Calculated properties

1. trigonal MgBe₂As₂ in No. 164: PET-MAD-S 1.6 (machine-learned potential) volume 15.9 Å³/atom
2. SnSe2, sheet, +1.5% biaxial strain in its plane: DFT-HSE06 calculated smallest direct gap 1.859 eV
3. NbSiC2 in P-4m2: MACE-MPA-0 (machine-learned potential) bulk modulus 143 GPa
4. trigonal TaNbC₂ in No. 156: PET-OMat-S (machine-learned potential) volume 11.3 Å³/atom
5. tetragonal V₃AgZn₈ in No. 123: DFT-PBE (remark: doubtful) density of states within about 0.4 eV of the Fermi level 0.566 states/eV per atom, spin polarisation near the Fermi level 6.42 %, largest spin moment on one atom 1.723 μB
6. rhombohedral CuMnSe₂ in No. 166: DFT (LDA) (remark: doubtful: it includes the strain energy of another functional's geometry) formation energy -0.08 eV/atom
7. ScSbSeTe₂, atomically thin sheet: DFT-r2SCAN hole mass (harmonic mean over directions) 0.252 m_e
8. InGaN2 in Cm: MS2 calculated band gap 0.61 eV [experiment: In0.5Ga0.5N (alloy, wurtzite, P63mc): band gap 1.75 eV (film, 295 K, optical absorption)]